Calculated properties

Al2NP in P3m1, No. 156, substitutional Cd on the Al site (Cd_{Al}) (4-fold site), x_Cd = 5.56%; DFT (PBE); lattice parameter a: 3.469 Å; unit-cell parameter c: 5.903 Å; mean separation between the doped site and its nearest neighbour (NN): 2.218 Å; change in cell volume per atom: 0.675 %
ordered W0.5Mo0.5Se2 in P-6m2, No. 187, substitutional Sb on the Se site (Sb_{Se}) (next to 3 Mo), 1-in-16 replacement; PBE+D3(BJ); lattice parameter a: 3.286 Å; unit-cell parameter c: 12.79 Å; average distance from the impurity site to the 3 nearest atoms: 2.751 Å; change in cell volume per atom: 0.605 %
alpha-GeTe in R3m, under +1% of biaxial strain in the (0001) plane; DFT (PBEsol); lattice parameter a: 4.197 Å; unit-cell parameter c: 10.35 Å [experimental value: unstrained GeTe (rhombohedral, R3m): a = 4.17, c = 10.71 Å]
TiAs in P6_3/mmc, No. 194, substitutional Si on the As site (Si_{As}) (site 1 of 2), 1-in-16 replacement; DFT (PBE); lattice parameter a: 3.645 Å; unit-cell parameter c: 12.11 Å; average distance from the impurity site to the 6 nearest atoms: 2.504 Å; change in cell volume per atom: -0.326 %
orthorhombic NiGe in Pnma, No. 62; DFT (PBE); lattice parameter a: 5.390 Å; b lattice parameter: 3.484 Å; unit-cell parameter c: 5.835 Å; density ρ: 7.960 g cm⁻³; mean nearest-neighbor separation: 2.352 Å; minimum nearest-neighbour distance: 2.352 Å [experimental value: a = 5.4, b = 3.45, c = 5.85 Å (powder, X-ray diffraction, on the paper's own axes)]
β-Sn3N4; DFT (PBE); lattice parameter a: 8.941 Å; unit-cell parameter c: 3.470 Å; density ρ: 5.698 g cm⁻³; mean nearest-neighbor separation: 2.052 Å; minimum nearest-neighbour distance: 2.049 Å [experimental value: Sn3N4 (γ, spinel, Fd-3m): density 7.42 g/cm³]
InAlPAs in R3m, No. 160, substitutional Mg on the In site (Mg_{In}), at a (0001) biaxial strain of -1.5% (ordered structure's axes), site fraction 1/7; DFT (PBEsol); lattice parameter a: 4.014 Å; unit-cell parameter c: 20.34 Å; average distance from the impurity site to the 4 nearest atoms: 2.515 Å; change in cell volume per atom: 0.436 %
Mg2Hg2SeTe3 in Pmm2, No. 25, substitutional Sb on the Te site (Sb_{Te}) (site 2 of 2), x_Sb = 16.7%; DFT (PBE); lattice parameter a: 4.529 Å; b lattice parameter: 9.243 Å; unit-cell parameter c: 6.443 Å; average distance from the impurity site to the 4 nearest atoms: 2.793 Å; change in cell volume per atom: -0.157 %
Pt3Pd2Ni3Si4 in Pm, No. 6, substitutional As on the Si site (As_{Si}) (next to 2 Ni, 1 Pd and 4 Pt), 1-in-8 replacement; DFT (PBE); lattice parameter a: 6.485 Å; b lattice parameter: 3.524 Å; unit-cell parameter c: 7.230 Å; average distance from the impurity site to the 7 nearest atoms: 2.498 Å; change in cell volume per atom: 1.680 %
Th8Cd3Cu in P422, No. 89, substitutional Al on the Cd site (Al_{Cd}) (site 3 of 3), 1-in-6 replacement; r2SCAN meta-GGA; lattice parameter a: 7.819 Å; unit-cell parameter c: 5.588 Å; average distance from the impurity site to the 2 nearest atoms: 2.759 Å; change in cell volume per atom: -0.675 %
Fe5Si3 in P63/mcm; DFT (PBEsol); lattice parameter a: 6.620 Å; unit-cell parameter c: 4.621 Å [experimental value: a = 6.73, c = 4.7 Å (D8_8)]
InGa2AlSb4 in Pmm2, No. 25, biaxial ε∥ = -1.6% on (001) ≡ {001}_tet; DFT (PBEsol); lattice parameter a: 4.333 Å; b lattice parameter: 4.337 Å; unit-cell parameter c: 12.63 Å
fcc Cu; DFT (PBEsol); lattice parameter a: 3.567 Å; density ρ: 9.298 g cm⁻³; mean nearest-neighbor separation: 2.522 Å; mean Cu–neighbor distance (12 nearest neighbors): 2.522 Å [experimental value: a = 3.62 Å (fcc), density 8.9 g/cm³ (fcc, 298 K)]
SnTi2O6 in C2, No. 5; DFT (PBEsol); lattice parameter a: 9.860 Å; b lattice parameter: 5.558 Å; unit-cell parameter c: 6.161 Å
ordered Mg0.8Zn0.2O in R-3m, No. 166, substitutional Al on the Mg site (Al_{Mg}) (site 2 of 2), 1-in-16 replacement; DFT (PBEsol); lattice parameter a: 2.993 Å; unit-cell parameter c: 36.76 Å; average distance from the impurity site to the 6 nearest atoms: 1.973 Å; change in cell volume per atom: 0.983 %
NbWSSe3 in P3m1, No. 156, substitutional As on the Se site (As_{Se}) (site 3 of 6), x_As = 16.7%; r2SCAN+rVV10; lattice parameter a: 3.358 Å; unit-cell parameter c: 25.49 Å; average distance from the impurity site to the 3 nearest atoms: 2.526 Å; change in cell volume per atom: -0.245 %
4H-SiC, substitutional N on the C site (N_{C}) (site 2 of 2), (0001)-oriented, in-plane biaxial strain of -1%, 1 of 16 sites doped; DFT (PBE); lattice parameter a: 3.063 Å; unit-cell parameter c: 10.13 Å; average distance from the impurity site to the 4 nearest atoms: 1.921 Å; change in cell volume per atom: -0.192 %
CdPO3, sheet; DFT (PBEsol); lattice parameter a: 5.293 Å; mean nearest-neighbor separation: 1.722 Å; thickness between the outermost atoms: 2.803 Å; mean P–neighbor distance (3 nearest neighbors): 1.563 Å
Ga2TeSe in P-6m2, P substituting for Te, 1 in 8; PBE+D3(BJ); lattice parameter a: 3.924 Å; unit-cell parameter c: 16.02 Å; average distance from the impurity site to the 3 nearest atoms: 2.328 Å; change in cell volume per atom: -2.665 %
chalcopyrite ZnGeP2; DFT (PBE); lattice parameter a: 5.504 Å; unit-cell parameter c: 10.86 Å [experimental value: a = 5.465, c = 10.771 Å (chalcopyrite)]
SiGe in P63mc; DFT (PBEsol); lattice parameter a: 3.922 Å; unit-cell parameter c: 12.86 Å
InGaO3 in R3c, No. 161, substitutional Cd on the In site (Cd_{In}), x_Cd = 12.5%; DFT (PBEsol); lattice parameter a: 5.275 Å; unit-cell parameter c: 13.81 Å; average distance from the impurity site to the 6 nearest atoms: 2.259 Å; change in cell volume per atom: 0.268 %
Ti3VAl2C2 in P3m1, No. 156, substitutional Mn on the Ti site (Mn_{Ti}) (site 3 of 3), 1-in-12 replacement; r2SCAN meta-GGA; lattice parameter a: 3.002 Å; unit-cell parameter c: 13.52 Å; average distance from the impurity site to the 3 nearest atoms: 2.101 Å; change in cell volume per atom: -0.740 %
Fe3CoPdNi in Amm2, No. 38; DFT-LDA; lattice parameter a: 3.538 Å; b lattice parameter: 3.584 Å; unit-cell parameter c: 10.59 Å; density ρ: 9.687 g cm⁻³; mean nearest-neighbor separation: 2.450 Å; minimum nearest-neighbour distance: 2.409 Å